MACE-MPA-0 (machine-learned potential) predicts that B4MnV2 (space group Immm) has a volume of 8.4 Å³/atom.
SevenNet-0 (machine-learned potential) gives BaO6Rh2 (space group P-31m) a shear modulus (Hill average) of 20.22 GPa, a Young's modulus (Hill average) of 56.11 GPa, an elastic constant C11 of 119.6 GPa, an elastic constant C12 of 87.47 GPa, an elastic constant C13 of 60.78 GPa and an elastic constant C33 of 101.1 GPa.
DFT (r2SCAN) predicts that Cd4MgTe7Zn2 (space group Imm2) ([100] axis strained uniaxially by +1%) has a longest distance from Zn to its first shell of neighbours of 2.691 Å and a mean transverse strain of -0.315 %.
vdW-DF-C09 gives BiNiO3 (space group R3c) (remark: doubtful: it includes the strain energy of another functional's geometry) a formation energy of -1.17 eV/atom.
SevenNet-0 (machine-learned potential) gives MoRh6Sn (space group P4/mmm) a shear modulus (Hill average) of 59.37 GPa, a Young's modulus (Hill average) of 164.4 GPa, an elastic constant C11 of 291.3 GPa, an elastic constant C12 of 219.2 GPa, an elastic constant C13 of 206.6 GPa and an elastic constant C33 of 292.9 GPa.
PBEsol+DMFT predicts that Co3Ni3Ru (space group R3m) has a largest lasting moment of a d shell in the paramagnet of 0.958 μB, a largest instantaneous moment of a d shell of 1.688 μB and a mass enhancement of the quasiparticles of 2.230.
MACE-MPA-0 (machine-learned potential) gives Al2Ni9Si (space group P4/mmm) (at 3 gigapascals) a volume of 10.9 Å³/atom.
HSE06+D3(BJ) predicts that TiNb3S8 (space group P-3m1) has a computed band gap of 0.00 eV.
DFT (PBEsol) predicts that MnGa2Al6 (space group P-62c) has a bulk modulus of 96 GPa.
DFT (PBEsol) predicts that Ag4Au3Bi3Cu2 (space group P3m1) (remark: doubtful) has a density of states within about 0.4 eV of the Fermi level of 0.308 states/eV per atom.
DFT (PBEsol) gives MnSnGe (space group I4mm) (spins up-up-down-down) a mean distance to the nearest neighbour of 2.619 Å.
bond-order (force field) predicts that zincblende CdSe ((110)-plane biaxial strain: +2.4%) has a volume of 28.4 Å³/atom. In experiments on unstrained CdSe (P63mc), the volume is 28.05 Å³/atom (diffraction).